BEEF-vdW run on Mo2N [I41/amd] finished: shear modulus of a randomly oriented polycrystal = 90.8 GPa, effective isotropic Young modulus Y = 247 GPa, Poisson's ratio of a randomly oriented polycrystal = 0.359, C11 = 533 GPa, C12 = 129 GPa, C13 = 233 GPa; vs measured: Mo2N (fcc, Fm-3m): Young's modulus = 401 GPa (film, nanoindentation)
r²SCAN run on CsCl-type TmCd finished: shear modulus of a randomly oriented polycrystal = 32.9 GPa, effective isotropic Young modulus Y = 84.9 GPa, Poisson's ratio of a randomly oriented polycrystal = 0.290, C11 = 89.3 GPa, C12 = 56.3 GPa, C13 = 56.3 GPa
LDA run on argutite (GeO2) finished: shear modulus of a randomly oriented polycrystal = 141 GPa, effective isotropic Young modulus Y = 357 GPa, Poisson's ratio of a randomly oriented polycrystal = 0.264, C11 = 320 GPa, C12 = 197 GPa, C13 = 180 GPa; vs measured: shear modulus = 150 GPa (tetragonal, isotropic average), Young's modulus = 378 GPa (tetragonal, isotropic average), Poisson's ratio = 0.256 (rutile, 293 K, Hill average of single-crystal elastic constants, ultrasonic pulse), C11 = 337.2 GPa (single crystal, ultrasonics), C12 = 188.2 GPa (rutile structure, 298 K), C13 = 187.4 GPa (single crystal, ultrasonics)
RPBE run on Be4Si2O7(OH)2 [Cmc2_1] finished: shear modulus of a randomly oriented polycrystal = 71.3 GPa, effective isotropic Young modulus Y = 164 GPa, Poisson's ratio of a randomly oriented polycrystal = 0.153, C11 = 226 GPa, C12 = 24.3 GPa, C13 = 29.8 GPa
optB86b-vdW run on BiMn2O5 [Pbam] finished: shear modulus of a randomly oriented polycrystal = 72.4 GPa, effective isotropic Young modulus Y = 187 GPa, Poisson's ratio of a randomly oriented polycrystal = 0.293, C11 = 175 GPa, C12 = 108 GPa, C13 = 98.2 GPa
PBE0 run on α-BiB3O6 [C2] finished: shear modulus of a randomly oriented polycrystal = 28.8 GPa, effective isotropic Young modulus Y = 73.0 GPa, Poisson's ratio of a randomly oriented polycrystal = 0.268, C11 = 186 GPa, C12 = 70.0 GPa, C13 = 62.7 GPa
r2SCAN+D4 run on γ'-MoC [P63/mmc] finished: shear modulus of a randomly oriented polycrystal = 142 GPa, effective isotropic Young modulus Y = 376 GPa, Poisson's ratio of a randomly oriented polycrystal = 0.323, C11 = 546 GPa, C12 = 164 GPa, C13 = 324 GPa; vs measured: MoC (hexagonal): Poisson's ratio = 0.204
AM05 run on alpha-B6O finished: shear modulus of a randomly oriented polycrystal = 208 GPa, effective isotropic Young modulus Y = 481 GPa, Poisson's ratio of a randomly oriented polycrystal = 0.155, C11 = 593 GPa, C12 = 131 GPa, C13 = 52.4 GPa; vs measured: shear modulus = 207 GPa (polycrystal, 99% dense, pulse-echo ultrasound), Young's modulus = 484 GPa (polycrystal, 99% dense, pulse-echo ultrasound)
BLYP run on cubic perovskite BaZrO3 finished: shear modulus of a randomly oriented polycrystal = 87.7 GPa, effective isotropic Young modulus Y = 218 GPa, Poisson's ratio of a randomly oriented polycrystal = 0.243, C11 = 269 GPa, C12 = 77.4 GPa, C13 = 77.4 GPa; vs measured: shear modulus = 103 GPa, Young's modulus = 243 GPa, Poisson's ratio = 0.237 (polycrystal, 96% dense, 298 K)
r2SCAN+D3 run on K2Cd(CN)4 [Fd-3m] finished: shear modulus of a randomly oriented polycrystal = 2.59 GPa, effective isotropic Young modulus Y = 7.40 GPa, Poisson's ratio of a randomly oriented polycrystal = 0.429, C11 = 22.1 GPa, C12 = 15.1 GPa, C13 = 15.1 GPa
revPBE run on GaSb finished: shear modulus of a randomly oriented polycrystal = 28.4 GPa, effective isotropic Young modulus Y = 69.4 GPa, Poisson's ratio of a randomly oriented polycrystal = 0.220, C11 = 68.4 GPa, C12 = 27.8 GPa, C13 = 27.8 GPa; vs measured: shear modulus = 34.2 GPa (isotropic average of measured elastic constants), Young's modulus = 76 GPa (sphalerite), Poisson's ratio = 0.248 (isotropic average of measured elastic constants), C11 = 88.5 GPa (single crystal, 298 K, adiabatic), C12 = 40.3 GPa (cubic)
B3LYP run on neighborite (NaMgF3) finished: shear modulus of a randomly oriented polycrystal = 44.3 GPa, effective isotropic Young modulus Y = 110 GPa, Poisson's ratio of a randomly oriented polycrystal = 0.248, C11 = 139 GPa, C12 = 42.2 GPa, C13 = 48.4 GPa; vs measured: shear modulus = 46.7 GPa (perovskite, 298 K, Voigt-Reuss-Hill average)